First-principles data

Fe3CoPtNi in P3m1, -2.25% biaxial strain in the (0001) plane / r2SCAN meta-GGA / density of states N(E) averaged over approximately E_F ± 0.2 eV: 0.577 states/eV per atom / spin polarization ratio near the Fermi energy: -60.77 % / highest spin magnetic moment among all atomic sites: 2.822 μ_B
CoNiAl2 in Imm2 / MS2 (remark: doubtful: it includes the strain energy of another functional's geometry) / heat of formation: -0.7 eV per atom
W3MoO12 in Pmm2, +1.5% biaxial strain in the (100) plane, other dimensions held / HSE06@PBE / calculated E_gap: 2.0 eV
Ag2ZnIn2S5 in P3m1 / optB88-vdW / atomic volume: 26 Å³/atom
Zn2SSe in P-4m2, +1.5% biaxial strain in the (001) plane / GGA-PBE / directionally averaged hole effective mass (harmonic mean): 0.287 m0 / E(ε) − E(0): 2.140 meV atom⁻¹ / average in-plane normal stress (+ tensile, − compressive): 1.173 GPa
Zn2SnGeO6 in R3 / MACE-MPA-0+D3(BJ) (machine-learned potential) / bulk modulus K: 193 GPa
Co3NiSi8 in Cmmm, +2% uniaxial strain along [010] / DFT-LDA / density of states N(E) averaged over approximately E_F ± 0.4 eV: 0.266 states/eV per atom
Fe3Co2Ni in P4/mmm / GGA-PBE / density of states N(E) averaged over approximately E_F ± 0.2 eV: 1.027 states/eV per atom / spin polarization ratio near the Fermi energy: -73.05 % / highest spin magnetic moment among all atomic sites: 2.762 μ_B
Hf2W3N5 in I4/mmm / GGA-PBE / atomic volume: 11 Å³/atom
YSc2InN4 in R3m, +1.5% biaxial strain in the (0001) plane, other dimensions held / PET-MAD-S 1.6 (machine-learned potential) / E(ε) − E(0): 7.639 meV atom⁻¹ / average in-plane normal stress (+ tensile, − compressive): 6.309 GPa
SiAs2CSe5 in P3m1 / GGA-PBE (remark: doubtful) / density of states N(E) averaged over approximately E_F ± 0.2 eV: 0.251 states/eV per atom
Pd2RuNiGe2 in P-6m2 / GGA-PBEsol / density of states N(E) averaged over approximately E_F ± 0.2 eV: 0.558 states/eV per atom
TaNbCN in P3m1 / GGA-PBEsol / lowest optical phonon frequency at Γ (imaginary shown as negative): 92.96 1/cm
WC-type NbN in P-6m2 / PET-OMat-S (machine-learned potential) / bulk modulus K: 316 GPa; vs observed: NbN (hexagonal epsilon-NbN, P63/mmc): bulk modulus 360 GPa (powder, synchrotron XRD in diamond-anvil cell)
VTaO2Se2 in Cmmm / r2SCAN meta-GGA / density of states N(E) averaged over approximately E_F ± 0.4 eV: 0.422 states/eV per atom / highest spin magnetic moment among all atomic sites: 1.842 μ_B
Pb3SnNb2O9 in P-3m1 / SevenNet-l3i5 (machine-learned potential) / heat of formation: -1.7 eV per atom